Ba2PrCu3O7 (Pmmm): theory against experiment

### Volume
| source | value | notes |
|---|---|---|
| DFT-PBEsol | 13.25 Å³/atom | calculated |
| CHGNet 0.3.0 (machine-learned potential) | 14.12 Å³/atom | calculated |
| experiment | 13.70 Å³/atom | diffraction |
| experiment | 13.63 Å³/atom | diffraction |
| experiment | 13.85 Å³/atom | diffraction |

### Density
| source | value | notes |
|---|---|---|
| DFT-PBEsol | 6.923 g/cm³ | calculated |
| experiment | 6.71 g/cm³ | - |